Computed values

Compound	Space group	Functional	Remark	Calculated band gap [eV]	lab value
NaSmS2	R-3m, No. 166	HSE	4f levels left out	3.01	-
Ag2HgO2	P4_12_12, No. 92	r2SCAN+rVV10	-	0.69	-
LiTlCdCl4	Cmc2_1, No. 36	r²SCAN	-	4.16	-
gamma-silver tungstate	Fd-3m, No. 227	GGA-PBE	-	1.64	band gap = 3.21 eV (powder, diffuse reflectance)
KAuCl3	I4/mmm, No. 139	HSEsol	-	1.22	-
ZrFe4Pt	F-43m, No. 216	r²SCAN	-	0.00	-
SrPo	Fm-3m	HSEsol	-	2.11	-
tin thiohypodiphosphate	P-31c, No. 163	HSE	-	1.49	-
ordered Cs0.2Rb0.8F	C2/m, No. 12	HSE	-	7.63	-
cristobalite-type germanium dioxide	P4_12_12, No. 92	GGA-PBE	-	3.26	GeO2 (rutile, P42/mnm): optical gap = 5.35 eV (direct-allowed transition)
BiHg3Se4Br	P63mc	HSE	-	1.87	-
potassium chromate	C2/m, No. 12	r²SCAN	-	3.15	-
Ni2GaOF5	I4_1md, No. 109	r²SCAN	-	1.85	-
Hf7Sn3O20	P2/c, No. 13	r2SCANh	-	4.11	-
LiZnHB2O5	P1, No. 1	HSE	-	6.03	-
CsLaBr4	R-3m, No. 166	HSEsol	-	5.09	-